Simulation summary

formula; symmetry; system; method; calculated lowest direct band-gap energy E_dir [eV]; experimental value
AlGa3O6; R3; -; mBJ; 5.535; Al0.5Ga1.5O3 (alloy, monoclinic beta, C2/m): band gap 5.15 eV (film, XPS energy loss onset)
SnSc2Se4; -; two-dimensional (2D) nanosheet; r2SCAN+rVV10; 0.941; -